When AgCd2InS4 (Cm) is calculated with HSE12, the onset of strong absorption (10 per μm) is 3.897 eV, the reflectance at 589 nm is 18.09 %, the refractive index at 589 nm is 2.461, the extinction coefficient at 589 nm is 0.201, the refractive index at 193 nm is 2.595 and the extinction coefficient at 193 nm is 1.216.
When C2N2S (Pbca) is calculated with evGW0@r²SCAN, the calculated smallest direct gap is 7.305 eV.
When Ag5CoAl4 (P4/mmm) (on the lattice of Ir5CoAl4) is calculated with BEEF-vdW, the net moment is 0.13 μB per atom.
When Sc4BiSe3 (Pmmm) is calculated with r2SCAN meta-GGA, the density is 5.874 g/cm³ and the mean distance to the nearest neighbour is 2.751 Å.
We ran rev-vdW-DF2 on TiSnPtS6 (P-31c) and found that its volume is 21.0 Å³ per atom.
We ran r2SCAN meta-GGA on CdMnS2 (Cm) and found that its mean electron mass is 0.24 electron masses.
We ran HSE06 hybrid DFT on Bi2Se3 (bismuth triselenide) (P31c) and found that its mean electron mass is 0.24 electron masses. Measurements on Bi2Se3 (R-3m) find an electron mass of 0.155 m_e.
We ran DFT (PBEsol) on Ga4SiC4 (P6_3mc) (-0.75% biaxial strain in the (0001) plane) and found that its hole mass (harmonic mean over directions) is 0.488 m_e and its mean in-plane stress, positive in tension is -3.492 GPa.
When Ga5P2AsSb2 (I-4m2) is calculated with DFT (PBEsol), the bulk modulus is 66 GPa.
We ran AM05 on Rb2NbI6 (Fm-3m) and found that its density of states within about 0.2 eV of the Fermi level is 0.998 states/eV per atom, its shear modulus (Hill average) is 4.88 GPa, its Young's modulus (Hill average) is 12.60 GPa, its elastic constant C11 is 14.12 GPa, its elastic constant C12 is 7.95 GPa and its elastic constant C44 is 6.65 GPa.
We ran DFT (PBEsol) on Mn3B2 (P4/mbm) (at 6 GPa) and found that its lattice constant a is 5.367 Å, its lattice constant c is 2.881 Å, its density is 7.461 g/cm³, its mean distance to the nearest neighbour is 2.009 Å and its mean distance from the Mn site to its first shell of neighbours is 2.143 Å.
When Cd3Zn2STe4 (Cm) (at 2 GPa) is calculated with DFT (PBEsol), the calculated band gap is 0.81 eV.
When a two-dimensional crystal of Hg6TeS3Se2 (+2.4% biaxial strain in its plane) is calculated with HSE06@PBE, the calculated smallest direct gap is 1.058 eV.
When YCuS2 (C2/m) is calculated with HSE12s, the calculated smallest direct gap is 2.693 eV and the hole mass (harmonic mean over directions) is 0.631 m_e.
When CsScS2 (R-3m) is calculated with DFT-LDA, the mean electron mass is 0.51 electron masses.
When SeO3 (selenium(VI) oxide) (P6_322) is calculated with WC, the volume is 9.4 Å³ per atom. Experiment gives SeO3 (P-421c) a volume of 15.32 Å³/atom (diffraction).